First-principles data

hybrid DFT (HSE06) run on LiLu2CuSe4 (P21/m) finished: calculated minimum vertical gap between the valence and conduction bands = 2.44 eV
r2SCAN+rVV10 run on SrBa₂I₆ (I4/mmm) finished: ΔEf = -2.00 eV atom⁻¹
hybrid DFT (HSE06) run on CuHS (P2₁) finished: calculated minimum vertical gap between the valence and conduction bands = 2.77 eV
r2SCAN, on the structure from B3LYP run on KLiO (P63/mmc) finished: ion-clamped dielectric constant from the r2SCAN meta-GGA = 2.91
DFT (PBEsol) run on NiTe₂ (Pa-3) finished: magnetization M = 0.00 Bohr magnetons per atom
r2SCAN+rVV10 run on IrNaS₂ (P6₃/mmc) (remark: without LO-TO splitting) finished: ω_max(Γ) = 356 cm⁻¹
DFT (r2SCAN) run on Cu₃Ba₂NaAs₃ (P-62m), wavelength: 1550, thickness: 10 finished: CIELAB b* = 12, chroma = 18, integrated solar absorptance A_sol of an optically flat surface = 61 %, visible light transmittance of a film 10 nm thick = 34 %, energy width of the hyperbolic regime = 0.46 eV, polarization contrast in reflectance at 1550 nm = 46 points
r2SCAN+rVV10 run on V₃OBr₆ (C2/m) finished: DOS effective mass of electrons mde = 15.57 m0, smallest principal value of the conduction-band effective mass tensor = 14.17 m0, vertical energy gap from the conduction band edge to the next band up = 0.11 eV, density of states effective mass of holes mdh = 6.07 m0, hole effective mass in the lightest direction = 2.31 m0, energy separation between the highest and second-highest valence bands at the VBM k-point = 0.11 eV
the free ion's multiplets run on praseodymium gallium garnet (Ga₅Pr₃O₁₂) finished: 300 K effective moment of the f-block ion in the free-ion limit = 3.6 Bohr magnetons
HSE06+D3 run on Hg2SeS (R3m) finished: V/N = 26.5 A^3/atom
r2SCAN+rVV10 run on spinel CdIn2Se4 (Fd-3m) finished: electron effective mass = 0.08 m0; vs experiment: CdIn2Se4 (α, P-42m): electron mass = 0.15 m_e (300 K, thermoelectric power)
r2SCAN+rVV10 run on Al₂La₂Cl (R-3m) finished: calculated energy band gap = 0.00 eV
r2SCAN+rVV10 run on WO₇Se₂ (P1) finished: magnetization M = 0.00 Bohr magnetons per atom
r2SCAN+rVV10 run on Ni₅Sr₂Si₃ (Ibam) finished: density = 5.78 g/cm³, decomposition energy ΔEd (compound minus competing phases) = 163 meV/atom, cohesive energy Ec = 4.67 eV atom⁻¹, Fermi-level density of states = 0.73 per eV per atom
PBEsol, with the gap widened to HSE06's run on BeNaN (P-6m2), carriers: holes finished: optical dielectric constant ε∞ with the gap opened to match HSE06 = 4.2, static dielectric constant with the band gap corrected to the HSE06 value = 8.7
DFT (r2SCAN) run on Ir₂Ni₄Lu₃B₃ (C222) finished: magnetization M = 0.00 Bohr magnetons per atom
DFT (r2SCAN) run on Zr₂LiS₄ (P2/m) finished: ΔEf = -1.79 eV atom⁻¹
r2SCAN, of the electrons alone run on half-Heusler SnPdZr finished: refractive index (RI) = 4.279, Δn = 0.000
DFT (r2SCAN) run on Al₂Y₅Sb (Cmcm) finished: density = 4.64 g/cm³, decomposition energy ΔEd (compound minus competing phases) = -20 meV/atom, cohesive energy Ec = 4.43 eV atom⁻¹, Fermi-level density of states = 0.69 per eV per atom
DFT (r2SCAN) run on YLiGe (P-62m) finished: ωp,min over all directions = 0.44 eV, free-carrier plasma frequency along the direction where it is highest = 0.97 eV, Fermi velocity (RMS average) = 3.24 10⁵ m/s, ρ × λ = 423.9 10⁻¹⁶ Ω m², ρλ figure of merit along the optimum axis = 230.9 10⁻¹⁶ Ω m², (ρλ)_max (worst axis) = 728.1 10⁻¹⁶ Ω m²
DFT (PBEsol) run on Al₂RhOs (Fm-3m) finished: square-wire resistivity ρ (w = 8 nm, T = 300 K, SOC included) = 15.0 μΩ·cm
hybrid DFT (HSE06) run on AlTcSi (P4/nmm) finished: calculated minimum vertical gap between the valence and conduction bands = 1.65 eV
DFT (PBEsol) run on Al₄CoScSi (P4/mmm) finished: calculated energy band gap = 0.00 eV
r2SCAN+D4 run on scheelite-type BiAsO₄ finished: V/N = 12.6 A^3/atom; vs experiment: volume = 12.58 Å³/atom (diffraction)